At the HSE06 level, Ga$_{5}$Ag (I4/mcm, No. 140) shows a formation energy of 0.06 eV/atom. According to PBEsol, In$_{6}$NP$_{4}$As (P3m1, No. 156) has a bulk modulus of 68 GPa. At the PBEsol level, Zn2Hg2SSe2Te (Amm2) (on the lattice of Zn2Cd2SSe2Te) shows a reflectance at 589 nm of 33.87 %, a refractive index at 589 nm of 3.497, an extinction coefficient at 589 nm of 0.964, a refractive index at 193 nm of 2.053 and an extinction coefficient at 193 nm of 2.147. According to r2SCAN, Zn$_{6}$MgS$_{6}$Se (R3m, No. 160) (-1% (0001) biaxial strain) has a volume of 20.1 Å³/atom. At the rVV10 level, ScHI$_{2}$ (R3m, No. 160) (remark: without LO-TO splitting) shows a highest zone-center phonon frequency of 871 cm-1. At the PBEsol level, HfNi$_{6}$Ge$_{4}$ (P$\bar{6}$m2, No. 187) shows a formation energy of -0.47 eV/atom. According to LDA, C$_{6}$H$_{6}$N$_{4}$O$_{2}$ (P$\bar{1}$, No. 2) (remark: doubtful) has a hole mass (harmonic mean over directions) of 4.915 m_e. At the OFR2 level, Al$_{4}$AuCaGe$_{2}$ (R$\bar{3}$m, No. 166) (remark: doubtful: it includes the strain energy of another functional's geometry) shows a formation energy of -0.46 eV/atom. According to AM05, Pd$_{3}$Co (Pmmn, No. 59) (spin spiral, turn angle 90°) has a density of states within about 0.4 eV of the Fermi level of 1.512 states/eV per atom, a largest spin moment on one atom of 2.195 μB and an energy relative to the parallel start of 110.1 meV per Co atom. When Pd3Co (phase not stated) is measured, the ordered moment is 2 μB (for Co, neutron diffraction). According to r2SCAN, Ru$_{3}$Ti$_{5}$ (P4/mmm, No. 123) (+2.4% (100) biaxial strain) has a density of states within about 0.2 eV of the Fermi level of 0.726 states/eV per atom, an energy relative to the unstrained cell of 20.98 meV/atom and a mean in-plane stress, positive in tension of 8.892 GPa. At the MACE-MPA-0 (machine-learned potential) level, AgZrSc$_{4}$ (P4/mmm, No. 123) (+2.4% (001) biaxial strain) shows a volume of 23.5 Å³/atom. At the r2SCAN level, hexagonal close-packed aluminum (applied [0001]–[11$\bar{2}$0] shear of +3.6%) shows a mean distance to the nearest neighbour of 2.792 Å, a shortest distance from Al to its first shell of neighbours of 2.792 Å and a longest distance from Al to its first shell of neighbours of 2.875 Å. According to r2SCAN, TlSbF6 (R-3m) (started as R-3m) has an elastic constant C33 of 40.19 GPa, an elastic constant C44 of 4.11 GPa, a Poisson's ratio (Hill average) of 0.341, a longitudinal speed of sound in a polycrystal of 2.506 km/s, a transverse speed of sound in a polycrystal of 1.231 km/s and an elastic Debye temperature of 161.7 K. At the vdW-DF-cx level, Ag2CoSiTe4 (I-42m) (+2.4% biaxial strain in the (001) plane) shows a net magnetic moment of 0.36 μB/atom. At the r2SCAN level, MnInOSe (P4/nmm, No. 129) shows a formation energy of -0.90 eV/atom. According to PET-OMat-S (machine-learned potential), L12-ordered CuAu$_{3}$ (-1% (110) biaxial strain) has a volume of 16.4 Å³/atom. Experimentally, unstrained CuAu3 (Pm-3m) has a volume of 17.07 Å³/atom (diffraction). According to MACE-MPA-0 (machine-learned potential), tantalum digermanide (Pnma, No. 62) (in the MoGe$_{2}$ lattice) has a shear modulus (Hill average) of 102.4 GPa, a Young's modulus (Hill average) of 264.4 GPa, a Poisson's ratio (Hill average) of 0.291, a longitudinal speed of sound in a polycrystal of 5.574 km/s, a transverse speed of sound in a polycrystal of 3.027 km/s and an elastic Debye temperature of 397.8 K. At the LDA level, AlIn$_{6}$P$_{3}$As$_{4}$ (R3m, No. 160) (at 3 GPa) shows a density of states within about 0.4 eV of the Fermi level of 0.435 states/eV per atom. At the BEEF-vdW level, 1T-TaSe2 (P-3m1) shows a volume of 23.9 Å³/atom. When TaSe2 (P63/mmc) is measured, the volume is 21.75 Å³/atom (diffraction). At the EAM (force field) level, Ni$_{2}$AuCuCo (P4mm, No. 99) (-1.6% (001) biaxial strain) shows an energy relative to the unstrained cell of 2.179 meV/atom and a mean in-plane stress, positive in tension of -1.887 GPa. At the r2SCAN+D3(BJ) level, VNb$_{3}$O$_{10}$ (Pm, No. 6) shows a lattice constant a of 6.529 Å, a lattice constant b of 3.738 Å, a lattice constant c of 6.984 Å, a density of 4.772 g/cm³, a mean distance to the nearest neighbour of 1.799 Å and a β of the conventional cell of 91.66 °. According to r2SCAN+SOC, In$_{6}$NSb$_{2}$PAs$_{2}$ (Cm, No. 8) (+2.4% (001) biaxial strain) has a density of states within about 0.4 eV of the Fermi level of 0.108 states/eV per atom. At the PET-OMat-S (machine-learned potential) level, Au$_{4}$CoRu$_{4}$ (I4/mmm, No. 139) (-2.4% (100) biaxial strain) shows a volume of 15.2 Å³/atom. At the HSE06 level, In$_{3}$YLa$_{2}$S$_{6}$ (C2/m, No. 12) (+2.25% (010) biaxial strain) shows a theoretical smallest direct gap of 2.359 eV, a hole mass (harmonic mean over directions) of 0.353 m_e, an energy relative to the unstrained cell of 6.776 meV/atom and a mean in-plane stress, positive in tension of 1.768 GPa.